DFT (PBEsol) gives rhombohedral HfV$_3$S$_6$ (#148) a C$_{44}$ of 48.46 GPa, a maximum zone-centre phonon frequency ω$_{max}$ of the modelled cell of 432.8 cm-1, a ν (Hill average) of 0.234, a polycrystalline P-wave velocity of 4.879 km s⁻¹, a polycrystalline shear wave velocity of 2.875 km s⁻¹ and a Debye characteristic temperature from elastic data of 359.9 K.
r2SCAN meta-GGA gives cubic BaF$_2$ (#225) (C2/m symmetry prior to optimization) a volumetric mass density of 4.899 g/cc, an average distance from each atom to its closest neighbor of 2.682 Å, a length of lattice vector a of 6.195 Å and a minimum Ba–neighbor distance d$_{min}$ of 2.682 Å. In the lab, it shows a density of 4.88 g/cm³ (single crystal) and a = 6.199 Å (fluorite).
r²SCAN+rVV10 predicts that trigonal Mo$_3$SSe$_5$ (#156) has an isotropic shear modulus μ (Hill approximation) of 30.34 GPa, a Young's modulus (Voigt–Reuss–Hill average) of 74.63 GPa, a C$_{11}$ of 165.2 GPa, a C$_{12}$ of 5.50 GPa, a C$_{13}$ of 25.78 GPa and a C$_{33}$ of 41.27 GPa.
DFT (PBEsol) predicts that trigonal MgCdSSe (#156) (remark: doubtful) has a static dielectric constant ε$_0$ of 8.4.
PET-OMAD-S (machine-learned potential) predicts that CaLuS2 (P63/mmc) has a C$_{44}$ of 47.15 GPa, a ν (Hill average) of 0.287, a polycrystalline P-wave velocity of 4.534 km s⁻¹, a polycrystalline shear wave velocity of 2.476 km s⁻¹ and a Debye characteristic temperature from elastic data of 300.8 K.
EAM (force field) gives NiAuAl2 (R3m) (remark: doubtful: it relaxed to a cell whose proportions differ from the given one's by over 8%; without LO-TO splitting) a maximum zone-center phonon frequency (no LO-TO splitting) of 271 cm-1.
HSE06 hybrid DFT predicts that monoclinic Ba$_2$CN$_2$Br$_2$ (#12) (ε$_{biax}$ = -0.5% in the (001) plane) has a calculated smallest direct gap of 5.201 eV.
LDA+U predicts that cubic Na$_3$VO$_4$ (#215) has a calculated VBM–CBM gap of 4.00 eV.
r2SCAN meta-GGA predicts that zinc-blende InP (ε$_{biax}$ = -2% in the (110) plane) has a frequency of the lowest Γ-point optical mode (negative values denote imaginary frequencies) of 303.3 cm-1.
rVV10 predicts that monoclinic BiSb$_3$SeTe$_5$ (#8) (remark: without LO-TO splitting) has a maximum zone-center phonon frequency (no LO-TO splitting) of 157 cm-1.
r²SCAN+SOC predicts that Mo3Pb (Pm-3n) (on the lattice of Mo3Sn) has a calculated VBM–CBM gap of 0.00 eV.
SCAN+rVV10 predicts that tetragonal Na$_2$MnSnS$_4$ (#82) (+3% equibiaxial strain in (001), other strain components zero) has a highest spin moment of any atom of 4.400 Bohr magnetons.
HSEsol gives orthorhombic FrCs$_3$I$_4$ (#65) a frequency of the lowest Γ-point optical mode (negative values denote imaginary frequencies) of 18.47 cm-1.
SCAN predicts that tetragonal Ni$_2$PtPd (#123) has a near-Fermi-level density of states (DOS, window half-width ≈ 0.2 eV) of 0.986 states/eV per atom, a ⟨v$_F$⟩ of 3.631 10⁵ m/s, a DOS spin polarization near E$_F$ of -63.27 % and a highest spin moment of any atom of 0.975 Bohr magnetons.
r2SCAN meta-GGA predicts that orthorhombic Ni$_3$Pd$_3$In$_2$Sn$_4$ (#44) has a volumetric mass density of 8.838 g/cc, an average distance from each atom to its closest neighbor of 2.641 Å, a length of lattice vector a of 8.689 Å, a lattice constant b of 9.446 Å, a unit-cell parameter c of 5.493 Å and a mean nearest-neighbour (NN) distance of nickel for a coordination number of 10 of 2.701 Å.
HSE06 hybrid DFT gives coloradoite (HgTe) (pressure: 4 GPa) a mean atomic volume of 32.5 A^3/atom. In the lab, HgTe (F-43m) at ambient pressure shows a volume of 33.50 Å³/atom (diffraction).
BEEF-vdW gives hexagonal ordered Na$_{0.5}$Li$_{0.5}$S (#187) a C$_{44}$ of -55.15 GPa.
CAM-B3LYP+SOC predicts that coesite (SiO2) (C2/c) has a calculated VBM–CBM gap of 10.99 eV. Experiment gives SiO2 (quartz, P3121) a band gap of 9.0 eV (approximate).
DFT (PBEsol) predicts that orthorhombic Cs2AgCuTe2 (Amm2) has a maximum zone-centre phonon frequency ω$_{max}$ of the modelled cell of 182.5 cm-1.
TPSS gives cubic Co$_2$AlSi (#225) (+1.6% equibiaxial strain in (110), other strain components zero) a magnetic moment of 0.30 μB/atom.
DFT (PBEsol) predicts that rhombohedral GeHfO$_3$ (#160) has a C$_{13}$ of 84.72 GPa, a C$_{33}$ of 128.0 GPa, a C$_{44}$ of 44.31 GPa, a ν (Hill average) of 0.332, a polycrystalline P-wave velocity of 5.179 km s⁻¹ and a polycrystalline shear wave velocity of 2.598 km s⁻¹.
SevenNet-0+D3(BJ) (machine-learned potential) predicts that orthorhombic TeOCl$_2$ (#29) has a formation energy per atom of -0.86 eV atom⁻¹.
PET-OMAD-S (machine-learned potential) predicts that trigonal Ba$_3$Zn$_2$ (#164) has a C$_{44}$ of 10.29 GPa, a ν (Hill average) of 0.263, a polycrystalline P-wave velocity of 2.441 km s⁻¹, a polycrystalline shear wave velocity of 1.385 km s⁻¹ and a Debye characteristic temperature from elastic data of 135.9 K.
r²SCAN+rVV10 predicts that rhombohedral BaPbI (#166) (uniaxial strain ε = +1% along [11$\bar{2}$0]) has a mean atomic volume of 43.5 A^3/atom.